Computed values

With r2SCAN+D3(BJ), we obtain for Mg2Ga2S2Se3 (P-3m1) a cell parameter a of 3.811 Å, a unit cell dimension c of 15.63 Å, a mass per unit volume of 4.132 g/cm^3 and a mean nearest-neighbour distance of 2.385 Å. With DFT (PBEsol), we obtain for stannite copper manganese tin sulfide (I-42m) an electronic DOS in a window of about ±0.2 eV centered on the Fermi energy of 0.155 states/eV per atom, a DOS spin polarization near EF of 26.65 % and a highest spin magnetic moment among all atomic sites of 3.988 μB. Measurements on Cu2MnSnS4 (I-42m) find an ordered moment of 4.28 μB (single crystal, for Mn, 2 K, single-crystal neutron diffraction). Calculations on C6H18Cr2N12 (R-3) (+1.6% axial strain in the [1-100] direction) with SOGGA11 yield a total magnetic moment per atom of 0.16 μ_B/atom. With DFT (PBEsol), we obtain for Hf2CrMn (Fm-3m) an average volume per atom of 15.8 Å3/atom. With r2SCAN+rVV10, we obtain for Bi3AsS3Te3 (Pm) a mass per unit volume of 6.725 g/cm^3, a mean nearest-neighbour distance of 2.825 Å, a cell parameter a of 7.133 Å, a unit-cell edge length b of 4.092 Å, a unit cell dimension c of 10.31 Å and a conventional-cell β of 104.2 degrees. Calculations on HfTaMo2Ge2 (P4mm) with PBEsol+DMFT yield a highest long-lived on-site d-electron moment in the paramagnetic (PM) phase of 0.127 μB, a largest instantaneous d-shell magnetic moment of 1.727 μB and a QP mass enhancement of 1.054. Calculations on InGa5AsSb5 (P3m1) (+1.2% axial strain in the [0001] direction) with r2SCAN-L yield an average volume per atom of 29.2 Å3/atom. Calculations on AgFeSnSe4 (Imma) (+2% biaxial strain in the (001) plane) with SevenNet-0 (machine-learned potential) yield an average volume per atom of 23.4 Å3/atom. With r2SCAN meta-GGA, we obtain for Cr2Pd3Pt5 (Pm) (AFM, alternating (001) planes) a mass per unit volume of 15.63 g/cm^3 and a mean nearest-neighbour distance of 2.741 Å. Calculations on S (Pnnm) (-1.5% biaxial strain in the (001) plane) with rev-vdW-DF2 yield a calculated band gap Eg of 1.84 eV. Experiment gives unstrained S (Fddd) a band gap of 2.65 eV (direct). Calculations on Ru5Rh (C2/m) (under biaxial strain of +1.2% in the (001) plane) with r2SCAN meta-GGA yield an average volume per atom of 13.7 Å3/atom. With r2SCAN meta-GGA, we obtain for Nb3Mo5 (Imm2) an average volume per atom of 16.4 Å3/atom. With DFT (PBEsol), we obtain for Ag4Sn3Se8 (R-3m) (under biaxial strain of -0.8% in the (11-20) plane) an average volume per atom of 24.0 Å3/atom. Calculations on Li7TaO6 (R3) with PBE0 yield a calculated smallest valence-to-conduction band gap at the same k-point of 7.085 eV. With HSE06 hybrid DFT, we obtain for Ca4ZnO5 (I4) (biaxially strained by +1.5% in the (001) plane, cell otherwise fixed) a calculated smallest valence-to-conduction band gap at the same k-point of 4.592 eV, a strain energy per atom of 4.874 meV/atom and a mean in-plane stress (negative in compression) of 4.110 GPa. Calculations on C10H8BCl2N2 (P-1) (at 2 GPa) with HSE06+D3 yield a longest N bond length in the first coordination shell of 1.510 Å and a volume strain εV of -11.11 %. With MVS, we obtain for NiPd2Fe (P4/mmm) (under biaxial strain of -1% in the (001) plane) (remark: doubtful) a mean magnitude of the group velocity on the Fermi surface of 3.611 10⁵ m/s. With PBEsol+SOC, we obtain for MnTiZr6 (P-6m2) an electronic DOS in a window of about ±0.2 eV centered on the Fermi energy of 1.141 states/eV per atom, a highest spin magnetic moment among all atomic sites of 3.541 μB and a highest atom-resolved orbital moment mL in absolute value of 0.003 μB. With HSE06 hybrid DFT, we obtain for Li2YAsO4 (P2/m) (remark: doubtful: it includes the strain energy of another functional's geometry) a formation energy of -2.06 eV/atom. With r2SCAN-L, we obtain for AlSb (Cm) (remark: doubtful) an electronic DOS in a window of about ±0.2 eV centered on the Fermi energy of 0.290 states/eV per atom. With DFT (PBEsol), we obtain for RuTi2NbN4 (R3m) a formation energy of -1.15 eV/atom. With WC, we obtain for LuNi5 (P6/mmm) a total magnetic moment per atom of 0.18 μ_B/atom. Calculations on Ag2CoNiAl4 (P4mm) (using the Ru2CoNiAl4 cell parameters) with PET-OMat-S (machine-learned potential) yield an isotropic shear modulus μ (Hill approximation) of 59.00 GPa, a Young's modulus E in the Hill approximation of 160.9 GPa, an elastic constant C11 of 217.6 GPa, an elastic constant C12 of 193.7 GPa, an elastic constant C13 of 167.5 GPa and an elastic constant C33 of 283.1 GPa. Calculations on C5H4N2O2 (P21/m) (at 2 GPa) with MS0 (remark: doubtful) yield a CBM effective mass of 2.83 m0. Calculations on Pt5InGe (P4/mmm) (under biaxial strain of +1.5% in the (001) plane) with DFT (PBEsol) yield an average volume per atom of 16.3 Å3/atom. With r2SCAN meta-GGA, we obtain for BaSrZr2O6 (P4/mmm) an average volume per atom of 14.6 Å3/atom. Calculations on FeSi2 (Fm-3m) (+1.5% biaxial strain in the (111) plane) with DFT-LDA yield an electronic DOS in a window of about ±0.2 eV centered on the Fermi energy of 0.849 states/eV per atom and a mean magnitude of the group velocity on the Fermi surface of 4.080 10⁵ m/s. Calculations on CaZnGa3 (I-4m2) with DFT-LDA yield a formation energy of -0.41 eV/atom. With GLLB-SC, we obtain for C12O12Ru4S4 (I-43m) (at 4.5 GPa) a calculated band gap Eg of 3.97 eV. With TPSS, we obtain for WSi (P213) (+3% axial strain in the [111] direction) a calculated band gap Eg of 0.00 eV. With PET-OMat-S (machine-learned potential), we obtain for GeTa4C4Sn (I-4) (remark: without LO-TO splitting) a highest Γ-point phonon frequency of 677 cm^-1. With DFT (PBEsol), we obtain for MoAu5 (Cmmm) (remark: not the ground state) an electronic DOS in a window of about ±0.2 eV centered on the Fermi energy of 0.813 states/eV per atom, a DOS spin polarization near EF of -14.34 % and a highest spin magnetic moment among all atomic sites of 1.358 μB.